First-principles data

PET-OMat-S (machine-learned potential) run on PdNiGeSi (P21/m) (remark: without LO-TO splitting) finished: highest Γ-point phonon frequency = 341 1/cm
optB88-vdW run on Mn3SnN (R-3m) finished: density of states N(E) averaged over approximately EF ± 0.4 eV = 0.756 states/eV per atom, highest spin moment of any atom = 2.484 μ_B; vs experiment: Mn3SnN (Pm-3m): ordered moment 2.5 μB (powder, for Mn, 250 K, neutron diffraction)